Q: What does DFT (r2SCAN) give for Ba2CuN2 (I4/mmm) (remark: the magnetic order is undecided)?
A: The site magnetic moment (max.) is 0.29 μ_B, the magnetization is 0.11 T, the absolute value of the spin polarization at E_F is 100 % and the energy gain of the FM state over the most stable alternative spin configuration is 3.2 meV per magnetic atom.

Task: estimate the DFT (r2SCAN) result for LiTiVC14S4 (P1, triclinic).
Answer: shear modulus 63 GPa and Young's modulus E 153 GPa

Task: estimate the r²SCAN+rVV10 result for Bi4O5S (P-1, triclinic).
Answer: volume per atom 17 Å^3/atom

Task: estimate the r²SCAN+U+rVV10 result for W2MoO7 (P1, triclinic).
Answer: theoretical E_g^dir 0.91 eV

Q: What does DFT (r2SCAN) give for Mg2CoSe3 (Cmc21, orthorhombic)?
A: The net spin moment is 0.0 Bohr magnetons per atom.

Task: estimate the DFT (r2SCAN) result for AuGaSiO5 (Aem2, orthorhombic).
Answer: theoretical E_g^dir 1.56 eV

Task: estimate the r²SCAN+U result for SrCu3O4 (Pm-3n, cubic).
Answer: E_f -1.3 eV per atom

Task: estimate the DFT (r2SCAN) result for Cr2GaN MAX phase.
Answer: volume per atom 12 Å^3/atom

Task: estimate the r²SCAN+U result for FeAlO3 (C2/m).
Answer: density ρ 4.30 g/cm³ and E_compound − E_competing phases 63 meV atom⁻¹

Task: estimate the DFT (r2SCAN) result for SrC2 (R-3m, rhombohedral).
Answer: volume per atom 17 Å^3/atom
In experiments on SrC2 (I4/mmm), the volume is 19.09 Å³/atom (diffraction).

Q: What does r²SCAN+rVV10 give for AgBi2GaO5 (P-1, triclinic)?
A: The E_f is -1.3 eV per atom.

Task: estimate the DFT (r2SCAN) result for BaY2O4 (Fd-3m, cubic).
Answer: density ρ 5.10 g/cm³, E_compound − E_competing phases 30 meV atom⁻¹ and cohesive energy per atom 6.64 eV per atom

Q: What does r²SCAN+rVV10 give for the (102) Cu3AsTe4 surface (I-42m, tetragonal)?
A: The WF is 5.1 eV.

Task: estimate the DFT (PBEsol) result for SmPt3Al9 (R32, rhombohedral).
Answer: volume per atom 18 Å^3/atom

Task: estimate the DFT (r2SCAN) result for BaCuSi2O6 (I41/acd, tetragonal).
Answer: site magnetic moment (max.) 0.67 μ_B, magnetization 0.00 T and energy gain of the FM state over the most stable alternative spin configuration -6 meV per magnetic atom

Task: estimate the DFT (r2SCAN) result for Fe2CoNi (Fm-3m, cubic).
Answer: shear modulus 48 GPa and Young's modulus E 132 GPa

Q: What does DFT (r2SCAN) give for Al2Mo3O12 (R-3c, rhombohedral) (spin-restricted)?
A: The theoretical electronic band gap is 4.2 eV.

Task: estimate the DFT (r2SCAN) result for ErMnRu2B4 (P-6m2, hexagonal).
Answer: bulk modulus B 164 GPa

Task: estimate the r²SCAN+rVV10 result for CoTa2S6 (C2/m, monoclinic).
Answer: volume per atom 19 Å^3/atom

Task: estimate the DFT (r2SCAN) result for Ca2ZrO4 (Cmmm, orthorhombic) (spin-restricted).
Answer: density ρ 3.66 g/cm³ and cohesive energy per atom 6.44 eV per atom

Q: What does DFT (r2SCAN) give for Y3B (Cmcm, orthorhombic)?
A: The volume per atom is 26 Å^3/atom.

Q: What does r²SCAN+U give for MgMn2MoO6 (Ibca)?
A: The net spin moment is 1.0 Bohr magnetons per atom.

Q: What does DFT (r2SCAN) give for RaAg2Au4 (C2/m, monoclinic)?
A: The density ρ is 12.38 g/cm³, the E_compound − E_competing phases is 73 meV atom⁻¹, the cohesive energy per atom is 3.28 eV per atom and the electronic DOS g(E_F) is 0.31 per eV per atom.

Task: estimate the DFT (r2SCAN) result for CrMn2Pd (I4/mmm, tetragonal).
Answer: net spin moment 1.1 Bohr magnetons per atom

Task: estimate the DFT (PBEsol) result for Co3Si (Cmcm).
Answer: E_f -0.4 eV per atom

Task: estimate the DFT (r2SCAN) result for MnGe2 (P4/mmm, tetragonal) (spin-restricted).
Answer: volume per atom 15 Å^3/atom

Task: estimate the DFT (r2SCAN) result for Co4Ni3Rh9Al8 (Pmma).
Answer: E_f -0.8 eV per atom

Task: estimate the DFT (r2SCAN) result for the (211) YFe4Si2 surface (Pnnm, orthorhombic).
Answer: WF 4.0 eV

Q: What does r²SCAN+rVV10 give for Zn2MnWS6 (Pc, monoclinic)?
A: The site magnetic moment (max.) is 2.86 μ_B, the magnetization is 0.00 T and the energy gain of the FM state over the most stable alternative spin configuration is -28 meV per magnetic atom.

Q: What does hybrid DFT (HSE06) give for La2Tc2O7 (Fd-3m, cubic)?
A: The theoretical E_g^dir is 2.92 eV.

Q: What does r²SCAN+U give for Fe11Ti4O20 (C2/c, monoclinic)?
A: The net spin moment is 0.1 Bohr magnetons per atom.

Task: estimate the r²SCAN+U result for LaNiInRuO6 (P2/c, monoclinic).
Answer: site magnetic moment (max.) 1.67 μ_B, magnetization 0.00 T and energy gain of the FM state over the most stable alternative spin configuration -31 meV per magnetic atom